Formula; Space group; System; Theory; Volume per atom [Å³ per atom]; experiment
Ag2AlGeSr; C2; -; r²SCAN+rVV10; 21.4; -
InLi2Na3O4; C2; -; WC; 14.3; -
Li3Tl; Fm-3m; at 4.5 GPa; HSE06; 16.0; Li3Tl (Fm-3m) at ambient pressure: volume = 18.55 Å³/atom (diffraction)
NbRu3TaW; Pm; -; SG4; 15.2; -
Sb4AlNAs4; I-4; -1% uniaxial strain along [110]; r2SCAN; 24.8; -
VTiSiC3; P3m1; at 6 GPa; r²SCAN+D3(BJ)-ATM; 11.2; -
Cu2SnTe3; Imm2; -; r²SCAN+SOC; 28.7; -
C2TiW2; Immm; -; PBEsol; 11.5; -
BiSc3SeTe5; Cm; ε_biax = +2% in the (100) plane; rVV10; 31.8; -
Al2Na2S3Se; C2; -; PBEsol; 23.1; -
B3NP2; Imm2; uniaxial [001] strain of +3.6%; r2SCAN; 9.8; -
Y2GeC; R-3m; -; PBEsol; 20.1; -
CaINaTe; R3m; -; PBEsol; 32.9; -
Na2CaHfTe4; P2/m; at 8 GPa; LDA; 24.2; -
Cu2Co2PtNi; P4/mmm; -; PBEsol; 11.6; -
Al2Cs2SSb2; C2/m; -; LDA; 32.0; -